DFT results

We ran WC on trigonal Zn<sub>3</sub>S<sub>2</sub>Se in P3m1 (P3m1 order with 33% unlike pairs) and found that its heat of formation is -0.73 eV atom⁻¹.
When hexagonal LaCd<sub>2</sub> in P6/mmm is calculated with LDA (remark: without LO-TO splitting), the highest optical phonon frequency at Γ is 143 1/cm.
When orthorhombic Zr<sub>2</sub>CoAg in Amm2 (-1.5% biaxial strain in the (010) plane) is calculated with PBE, the electronic density of states near the Fermi level (within about 0.2 eV) is 0.928 states/eV per atom, the mean carrier speed at the Fermi energy is 2.217 10⁵ m/s, the energy difference ΔE with respect to the unstrained lattice is 4.049 meV atom⁻¹ and the mean in-plane stress σ<sub>∥</sub> (positive = tensile) is -1.855 GPa.
We ran PBEsol on rhombohedral Bi<sub>2</sub>MnFeO<sub>6</sub> in R3 (-3% biaxial strain in the (0001) plane) and found that its out-of-plane strain ε<sub>⊥</sub> for the (0001) orientation is 3.836 %.
We ran rigid-ion Morse (force field) on monoclinic ZnGeO<sub>3</sub> in C2/c (+2.4% uniaxial strain along [001]) and found that its atomic volume is 13.5 Å3/atom.
We ran PBE on monoclinic In<sub>2</sub>Ga<sub>2</sub>PSbAs<sub>2</sub> in C2 (+1.5% uniaxial strain along [010], other dimensions held) and found that its mean distance to the closest neighbouring atom is 2.524 angstrom, its shortest P–X distance (X in the first shell) is 2.419 angstrom and its longest P bond length in the first coordination shell is 2.603 angstrom.
When rhombohedral Sn<sub>4</sub>PbSTe<sub>4</sub> in R3m is calculated with PBE, the ρ is 6.379 g cm⁻³, the mean distance to the closest neighbouring atom is 3.080 angstrom, the length of lattice vector a is 4.472 angstrom, the c-axis lattice parameter is 55.22 angstrom and the average distance from the Pb site to its 6 nearest neighbors is 3.165 angstrom.
When tetragonal Mn<sub>2</sub>AuIn in P4/mmm (+2% biaxial strain in the (110) plane) is calculated with PBE, the calculated band gap E<sub>g</sub> is 0.00 eV.
When monoclinic MnPtS<sub>4</sub> in P2/m is calculated with rev-vdW-DF2, the net spin moment is 0.47 μB/atom.
When PtCu2Co2 in R3m is calculated with EAM (force field) (remark: without LO-TO splitting), the highest optical phonon frequency at Γ is 282 1/cm.
When orthorhombic Ga<sub>2</sub>AlPAs<sub>2</sub> in Imm2 (+1% biaxial strain in the (001) plane) is calculated with PBE, the directional harmonic mean hole mass ⟨1/m<sub>h</sub>*⟩⁻¹ is 0.162 m₀, the energy difference ΔE with respect to the unstrained lattice is 1.494 meV atom⁻¹ and the mean in-plane stress σ<sub>∥</sub> (positive = tensile) is 1.109 GPa.
When orthorhombic CuZn<sub>4</sub>O<sub>5</sub> in Imm2 is calculated with PBEsol, the net spin moment is 0.09 μB/atom.
When tetragonal Sr<sub>2</sub>ZrRuO<sub>6</sub> in P4/mmm (at 8 GPa) is calculated with RPBE (remark: doubtful), the electronic density of states near the Fermi level (within about 0.2 eV) is 0.341 states/eV per atom and the largest single-site spin moment (m<sub>max</sub>) is 1.088 μB.
When TeMoO6 in P4/mmm is calculated with PBE, the heat of formation is -1.28 eV atom⁻¹.
When hexagonal BN in P-6m2 (started as WC type) is calculated with LDA (remark: doubtful: it includes the strain energy of another functional's geometry), the relative total energy (P-6m2 phase taken as zero) is 2491 meV atom⁻¹.
We ran HSE06@PBE on rhombohedral NaPt<sub>2</sub>S<sub>3</sub> in R-3m and found that its calculated band gap E<sub>g</sub> is 1.87 eV.
We ran revTPSS on monoclinic Sn<sub>3</sub>Ge<sub>2</sub>SiN<sub>8</sub> in Pm (+1.5% uniaxial strain along [100]) (remark: doubtful) and found that its directional harmonic mean hole mass ⟨1/m<sub>h</sub>*⟩⁻¹ is 1.633 m₀.
When tetragonal NaGe<sub>5</sub> in P-42<sub>1</sub>m (+2% uniaxial strain along [110]) is calculated with PBEsol, the atomic volume is 20.8 Å3/atom.
We ran SCAN on orthorhombic ordered Sc<sub>0.5</sub>In<sub>0.5</sub>N in Pmm2 (-1.5% biaxial strain in the (001) plane) (remark: doubtful) and found that its directional harmonic mean hole mass ⟨1/m<sub>h</sub>*⟩⁻¹ is 0.713 m₀.
We ran MACE-MPA-0 (machine-learned potential) on α-Ga<sub>4</sub>GeO<sub>8</sub> (+1% biaxial strain in the (010) plane) and found that its atomic volume is 11.5 Å3/atom. Experimentally, unstrained Ga4GeO8 (C2/m) has a volume of 10.84 Å³/atom (diffraction).
We ran revPBE on orthorhombic TiAl<sub>2</sub>N<sub>3</sub> in Pmmn (remark: doubtful: it includes the strain energy of another functional's geometry) and found that its heat of formation is -1.12 eV atom⁻¹.
We ran vdW-DF-C09 on L10 PtPd (-1% biaxial strain in the (001) plane) and found that its electronic density of states near the Fermi level (within about 0.2 eV) is 1.808 states/eV per atom, its energy difference ΔE with respect to the unstrained lattice is 2.575 meV atom⁻¹ and its mean in-plane stress σ<sub>∥</sub> (positive = tensile) is -2.600 GPa.
When orthorhombic KScHf<sub>2</sub>O<sub>6</sub> in Amm2 (at 10 GPa) is calculated with r2SCAN, the atomic volume is 12.9 Å3/atom.
When TaNbN2 in Imm2 is calculated with PET-MAD-S 1.6 (machine-learned potential), the heat of formation is -1.34 eV atom⁻¹.
When orthorhombic HfNb<sub>3</sub>Si<sub>4</sub> in Pmmm (at 8 GPa) is calculated with PBEsol, the longest Si bond length in the first coordination shell is 2.964 angstrom and the relative volume variation is -4.399 %.
When trigonal Lu<sub>2</sub>Ge<sub>2</sub>O<sub>5</sub> in P-3m1 is calculated with r2SCAN+rVV10, the calculated lowest direct bandgap is 1.019 eV.
We ran PBEsol0 on trigonal Ce<sub>2</sub>SnO<sub>6</sub> in P-3m1 and found that its calculated lowest direct bandgap is 3.926 eV.
We ran MACE-MPA-0 (machine-learned potential) on orthorhombic Zr<sub>3</sub>NbTi<sub>4</sub>Si<sub>8</sub> in Pmm2 (+0.8% biaxial strain in the (001) plane) and found that its energy difference ΔE with respect to the unstrained lattice is 1.768 meV atom⁻¹ and its mean in-plane stress σ<sub>∥</sub> (positive = tensile) is 2.151 GPa.
We ran PBE+D3(BJ) on trigonal ordered In<sub>0.125</sub>Ga<sub>0.875</sub>Se in P3m1 (-4.5% biaxial strain in the (0001) plane, other dimensions held) and found that its energy difference ΔE with respect to the unstrained lattice is 39.68 meV atom⁻¹ and its mean in-plane stress σ<sub>∥</sub> (positive = tensile) is -6.196 GPa.
We ran MACE-MPA-0 (machine-learned potential) on cubic MgCdAl<sub>4</sub>O<sub>8</sub> in F-43m (remark: without LO-TO splitting) and found that its highest optical phonon frequency at Γ is 791 1/cm.
We ran PBE+D3(BJ) on tetragonal SnMgS<sub>2</sub> in I4mm and found that its heat of formation is -0.92 eV atom⁻¹.
We ran PBE+U on CaAg2V2O7 in I4/mmm and found that its net spin moment is 0.00 μB/atom.